Calculated properties

hexagonal rubidium antimonide | r2SCAN | theoretical E_g^dir 0.570 eV; vs observed: Rb3Sb (β, Fm-3m): band gap = 1.0 eV
zinc-blende gallium(III) phosphide (F-43m, cubic), 2 GPa | GLLB-SC | electron effective mass 0.32 mₑ; vs observed: GaP (zincblende, F-43m) at ambient pressure: electron mass = 0.34 m_e
hcp Zn (P63/mmc), at 15 GPa | r2SCAN | cell volume per atom 12.6 Å^3/atom; vs observed: Zn (P63/mmc) at ambient pressure: volume = 15.21 Å³/atom (diffraction)
rock-salt cadmium(II) oxide, 6 GPa | r2SCAN | lattice parameter along the a axis 4.648 Å | mass density 8.493 g/cm³ | average nearest-neighbor distance 2.324 Å | minimum first-shell coordination distance d_min of Cd 2.324 Å | largest Cd–ligand distance in the first coordination shell 2.324 Å | volume change -3.633 %; vs observed: CdO (Fm-3m) at ambient pressure: a = 4.695 Å (298 K), density = 8.238 g/cm³